cubic AlP; GFN1-xTB (tight binding); B<sub>0</sub>: 69 GPa [measured: bulk modulus = 95 GPa]
inverse perovskite Sc<sub>3</sub>AlC, on the lattice of Sc3GaC; PET-OMat-S (machine-learned potential); B<sub>0</sub>: 104 GPa
MgCdZnS<sub>3</sub> (P3m1, No. 156); GGA-PBE; B<sub>0</sub>: 58 GPa
rock-salt InN (Fm-3m); CHGNet 0.3.0 (machine-learned potential); B<sub>0</sub>: 99 GPa [measured: bulk modulus = 170 GPa (rocksalt)]
NbW (Pm-3m); r²SCAN; B<sub>0</sub>: 242 GPa
ordered Sn<sub>0.25</sub>Ge<sub>0.25</sub>Si<sub>0.5</sub>O<sub>2</sub> (C2, No. 5); LDA (remark: doubtful: it relaxed to a cell whose proportions differ from the given one's by over 8%); B<sub>0</sub>: 26 GPa
Zn2Hg6SeSTe6 (R3m); Stillinger-Weber (force field); B<sub>0</sub>: 48 GPa
SrHfB4C4 (P4/m); PET-OMAD-S (machine-learned potential); B<sub>0</sub>: 184 GPa
ordered PdGe<sub>0.5</sub>Si<sub>0.5</sub> (Pmn2<sub>1</sub>, No. 31); SevenNet-l3i5 (machine-learned potential); B<sub>0</sub>: 136 GPa
Be<sub>2</sub>ScN<sub>2</sub>Cl (P-6m2, No. 187); SevenNet-l3i5+D3(BJ) (machine-learned potential); B<sub>0</sub>: 175 GPa
body-centered cubic Mo; LDA; B<sub>0</sub>: 291 GPa [measured: bulk modulus = 261 GPa (fiber)]
cubic CsPbCl<sub>3</sub>; PBE+D3; B<sub>0</sub>: 27 GPa [measured: bulk modulus = 20.5 GPa (cubic perovskite, single crystal, 323 K, adiabatic, Hill average from single-crystal elastic constants, ultrasonic pulse)]
CsTi<sub>2</sub>P<sub>2</sub> (I4/mmm, No. 139); MACE-MPA-0 (machine-learned potential); B<sub>0</sub>: 32 GPa
In5Sb4Bi (I-4m2); PET-OMAD-S (machine-learned potential); B<sub>0</sub>: 43 GPa
LiAg<sub>2</sub>PS<sub>4</sub> (I-42m, No. 121); PET-OMat-S (machine-learned potential); B<sub>0</sub>: 43 GPa
fcc Cu; r²SCAN; B<sub>0</sub>: 163 GPa [measured: bulk modulus = 140 GPa (293 K, soft)]
argutite (GeO<sub>2</sub>); GGA-PBEsol; B<sub>0</sub>: 230 GPa [measured: bulk modulus = 259 GPa (single crystal, ultrasonics)]
Ag<sub>2</sub>Se (Pn-3m, No. 224); GGA-PBE; B<sub>0</sub>: 35 GPa
ordered Hf<sub>0.25</sub>Zr<sub>0.25</sub>Ti<sub>0.5</sub>Si (Pm, No. 6); MACE-MPA-0 (machine-learned potential); B<sub>0</sub>: 155 GPa
In<sub>3</sub>AlGaN<sub>2</sub>Sb<sub>3</sub> (Cm, No. 8); SevenNet-l3i5 (machine-learned potential) (remark: doubtful: it relaxed to a cell whose proportions differ from the given one's by over 8%); B<sub>0</sub>: 37 GPa
ZnHg<sub>5</sub>S<sub>6</sub> (Pm, No. 6); SevenNet-l3i5+D3(BJ) (machine-learned potential); B<sub>0</sub>: 58 GPa
In6GaAlN8 (Pm); PET-OMAD-S (machine-learned potential); B<sub>0</sub>: 141 GPa
La2ScAlO6 (P4/mmm); MACE-MPA-0 (machine-learned potential); B<sub>0</sub>: 177 GPa
δ-VN; GFN1-xTB (tight binding); B<sub>0</sub>: 158 GPa [measured: VN (Fm-3m): bulk modulus = 267.7 GPa (film, from elastic constants measured by line-focus acoustic microscopy)]
Mg<sub>4</sub>ScNbO<sub>8</sub> (I-4, No. 82); SevenNet-l3i5 (machine-learned potential); B<sub>0</sub>: 84 GPa
FeNi7 (Fm-3m); EAM (force field); B<sub>0</sub>: 171 GPa
ZrGeO<sub>4</sub> (Cmmm, No. 65); rigid-ion Morse (force field); B<sub>0</sub>: 275 GPa [measured: ZrGeO4 (I41/a): bulk modulus = 238 GPa (high-pressure angle-dispersive powder X-ray diffraction)]
simple cubic Sb; PBE+D3(BJ); B<sub>0</sub>: 62 GPa [measured: Sb (trigonal, R-3m): bulk modulus = 38.7 GPa (single crystal, 298 K, Reuss value from single-crystal elastic constants)]
InP (P-6m2, No. 187); GGA-PBE; B<sub>0</sub>: 63 GPa [measured: InP (F-43m): bulk modulus = 71.1 GPa]
Ge<sub>3</sub>CO<sub>8</sub> (C2, No. 5), on the lattice of Si3CO8; GGA-PBEsol; B<sub>0</sub>: 46 GPa
ordered SnTe<sub>0.5</sub>S<sub>0.5</sub> (P4/mmm, No. 123); GGA-PBE; B<sub>0</sub>: 45 GPa
CuSbS2 (C2/m); PET-MAD-S 1.6 (machine-learned potential); B<sub>0</sub>: 67 GPa [measured: CuSbS2 (Pnma): bulk modulus = 49 GPa (single crystal, synchrotron single-crystal XRD in neon)]